crystal, symmetry, case, lab value, theory, remark, result
TaMoCo4Ni2, Amm2, +0.8% biaxial strain in the (010) plane, -, PET-OMat-S (machine-learned potential), -, volume 11.9 A^3/atom
TaWNb₂P₄, Amm2, -, -, PBEsol, -, ΔH_f -0.95 eV per atom
Co₂Ni₃Cu₂, R3m, biaxially strained by -1% in the (0001) plane, -, EAM (force field), -, volume 11.1 A^3/atom
InAlSb₂, F-43m, -, -, PBE, -, volume 33.4 A^3/atom
Al2NCl, -, sheet, -, PBE, -, IP 5.35 eV
MoFe, Cmme, +1% [100] uniaxial strain, -, LDA, -, electronic DOS in a window of about ±0.2 eV centered on the Fermi energy 0.789 states/eV per atom; spin polarization near the Fermi level -3.82 %; largest local spin magnetic moment μ_spin 2.153 μ_B
In₃GaP₄, Pmmm, -, "In0.75Ga0.25P (P63mc): band gap 1.6 eV (nanostructure, 10 K, photoluminescence assigned to band-to-band emission)", WC+SOC, -, calculated E_gap 0.00 eV
In₈P₃As₅, Pm, biaxially strained by +2% in the (001) plane, -, r²SCAN, -, volume 28.2 A^3/atom
RuFeS4, P2/m, +1.5% biaxial strain in the (010) plane, -, PBEsol, doubtful, ⟨ε_∞⟩ 20.33; directionally averaged long-wavelength refractive index 4.509
CSi3O8, C2/m, -, -, r²SCAN, -, average of the 6 shortest interatomic distances from the C site 1.698 angstrom
GaAlAsSb, R3m, -, -, PET-OMAD-S (machine-learned potential), -, G_Hill 30.38 GPa; polycrystalline Young's modulus (Hill) 76.83 GPa; C11 97.30 GPa; C12 31.46 GPa; C13 30.53 GPa; C33 109.8 GPa
4H-SiC, -, +2% [0001] uniaxial strain, "unstrained SiC (4H, P63mc): static permittivity 9.7 (300 K)", PBE, -, static k value 10.7
Pt6SbP, I4mm, -, -, PBE, -, calculated density 16.56 g/cc; ⟨d_NN⟩ 2.638 angstrom; a-axis length 3.956 angstrom; cell length c 16.96 angstrom; average of the 12 shortest interatomic distances from the P site 2.908 angstrom
In₂GeSiO₇, Cm, biaxially strained by +2% in the (010) plane, -, PW91, -, calculated minimum direct band gap 2.317 eV
VTa₅C₆, P-3m1, -, -, PET-OMAD-S (machine-learned potential), -, volume 10.6 A^3/atom
Sc₃B₅N₈, P3m1, -, -, PBE+D3(BJ), -, ΔH_f -0.45 eV per atom
CoPd, Pm-3m, at the lattice parameters of CoFe, "unstrained CoPd (Fm-3m): saturation moment per atom 1.16 μB (extrapolated to 0 K and infinite field, magnetic induction)", r²SCAN+rVV10, -, net magnetic moment μ 1.17 μB/atom
MgCdHgSe₃, P3m1, -, -, PBEsol, -, ΔH_f -0.66 eV per atom
GaP, R-3m, -, GaP (F-43m): bulk modulus 89.3 GPa, PET-MAD-S 1.6 (machine-learned potential), -, bulk modulus B_0 77 GPa
BaSrTi₂O₆, P4mm, -, "BaSrTi2O6 (alloy, Pm-3m): smallest direct gap 3.96 eV (film, optical transmittance)", SCAN, -, calculated minimum direct band gap 2.627 eV
Li₂AgP, P6₃/mmc, external pressure of 1.5 GPa, -, r²SCAN, -, volume 15.1 A^3/atom
Ag₅NiSn₂, Pmm2, -, -, MACE-MPA-0 (machine-learned potential), -, ΔH_f 0.02 eV per atom
SnPb₅C₄Ge₂, P3m1, external pressure of 0.5 GPa, -, PBEsol, -, volumetric change -0.725 %
WMoP₂Br₂, P-6m2, -, -, PBEsol, -, electronic DOS in a window of about ±0.2 eV centered on the Fermi energy 0.788 states/eV per atom